Pb2ZrTiO6 in I4mm by GGA-PBE → formation energy from the elements -2.41 eV/atom
FeNiF4 in Cmmm, #65, neutral interstitial hydrogen atom, 24-atom simulation cell by GGA-PBE (remark: doubtful: the moment doesn't fit the electron count, so bands are partly filled on this k-mesh) → total spin magnetic moment of the cell 9.536 μB, largest local magnetic moment (spin contribution) 3.347 μB
TaNbO5 in Pmc21, neutral O interstitial, 28-atom cell, from the pure elements by GGA-PBEsol → defect formation energy 1.12 eV
WMo in Cmmm, (010) surface, 9.0 Å film by GGA-PBE → work function 4.72 eV
In2AlAs2Sb in Imm2, #44 by GGA-PBE (remark: doubtful) → θD from the mean sound velocity 247.4 K
GaBN2 in R3m, (11-20) surface, 8.6 Å film by HSE06@PBE → ionization potential (IP) 6.11 eV
zinc-blende AlAs in F-43m by PBE0@PBE → calculated bandgap energy 2.75 eV; vs lab value: band gap 2.16 eV (approximate)
CuAu-ordered Ga2PAs, neutral interstitial oxygen atom, 32-atom simulation cell by HSE06@PBE → calculated largest eigenvalue gap in the neighborhood of the Fermi level 1.910 eV, calculated electronic gap between occupied and empty levels 1.910 eV; vs lab value: undoped GaP0.5As0.5 (alloy, F-43m): band gap 2.05 eV
WC-type MoN(11-20) slab, 5.7 Å slab by PBE+rVV10L (remark: doubtful: it includes the strain energy of another functional's geometry) → surface energy γ 2.26 J/m^2
HgCdSTe(11-20) slab in P3m1, #156, 8.7 Å slab by GGA-PBE → EA 4.35 eV
Sn3GeSi2N8 in Imm2, neutral Sn vacancy (6-fold site), 28-atom cell by LDA (remark: doubtful: the moment doesn't fit the electron count, so bands are partly filled on this k-mesh) → total spin magnetic moment of the cell 3.876 μB, largest local magnetic moment (spin contribution) 0.218 μB
Mo6GaAl in Pm-3, #200, neutral aluminum-on-gallium antisite, pure-element reservoirs, 32-atom supercell by PET-OMAD-S (machine-learned potential) → defect formation energy -0.18 eV
Ta4CN in P-3m1, #164, oxygen-on-carbon substitution, sublattice concentration 1/4 by MACE-MPA-0 (machine-learned potential) → ΔE_sub -1.36 eV
La2LuAlO6 in C2/m by SevenNet-0 (machine-learned potential) → cell volume per atom 12.9 Å^3/atom
InGa5As2Sb4 in P3m1, #156, neutral arsenic vacancy (next to 1 Ga and 3 In), pure-element reservoirs, 36-atom supercell by r²SCAN+D4 (remark: doubtful: it includes the strain energy of another functional's geometry) → defect formation energy 2.79 eV
BaGaBO3H2 in P63/m, #176, germanium-on-boron substitution, with 25% germanium by PBE0@PBE (remark: doubtful) → calculated largest eigenvalue gap in the neighborhood of the Fermi level 1.909 eV
C49-TiSi2, tantalum-on-titanium substitution, sublattice concentration 1/10 by GGA-PBE → N(E) within ~0.4 eV of EF 0.301 states/eV per atom
Sr3P4(010) slab in Fdd2, #43, 4.3 Å slab by PBE0@PBE → calculated bandgap energy 2.72 eV
CaN2 in I4/mmm, #139, boron-on-nitrogen substitution, sublattice concentration 1/16 by LDA (remark: doubtful: it includes the strain energy of another functional's geometry) → ΔE_sub 0.65 eV
Mg2Cd4ZnHgTe8 in Imm2, #44, neutral zinc-on-magnesium antisite (site 1 of 2), 32-atom simulation cell by GGA-PBE → average outward displacement of the defect's nearest neighbors -0.098 angstrom, maximum host-atom displacement Δr_max 0.099 angstrom
ScAlCTe in R3m, #160, neutral aluminum vacancy, 28-atom simulation cell by GGA-PBEsol (remark: doubtful: the moment doesn't fit the electron count, so bands are partly filled on this k-mesh) → total spin magnetic moment of the cell 1.284 μB, largest local magnetic moment (spin contribution) 0.236 μB
YTaO4 in P21 by GGA-PBE → cell volume per atom 12.1 Å^3/atom; vs lab value: YTaO4 (P2/c): volume 12.25 Å³/atom (diffraction)
ε-InSe in P-6m2, sheet, 3 layers by RPBE+D3 → ionization potential (IP) 5.41 eV
CoPtNi in I4mm by GGA-PBEsol → lattice parameter a 2.623 angstrom, unit cell dimension c 10.57 angstrom
GaN(10-10) slab, 11.0 Å slab by PBE0@PBE → EA 3.35 eV; vs lab value: electron affinity 4.06 eV ((10-10) face, scanning tunnelling spectroscopy in vacuum)
Sc2PtLi in Fm-3m, #225 by GGA-PBE → formation energy from the elements -0.73 eV/atom
chalcopyrite BeSnAs2 in I-42d, #122, aluminum-on-tin substitution, sublattice concentration 1/8 by PET-OMat-S (machine-learned potential) → ΔE_sub -0.43 eV
half-Heusler TiIrSb by GGA-PBEsol → cell volume per atom 19.0 Å^3/atom
MgGeN2(11-20) slab in P3m1, #156, 4.8 Å slab by GGA-PBEsol → EA 4.35 eV
PbCl2, sheet by GGA-PBE → calculated bandgap energy 3.04 eV
LaYGeO5 in Pc, #7, arsenic-on-oxygen substitution (site 4 of 10), sublattice concentration 1/20 by optB88-vdW (remark: doubtful: it includes the strain energy of another functional's geometry) → ΔE_sub 5.88 eV
fluorite-type PtSn2(111) slab, 3.8 Å slab by GGA-PBE → N(E) within ~0.2 eV of EF 0.778 states/eV per atom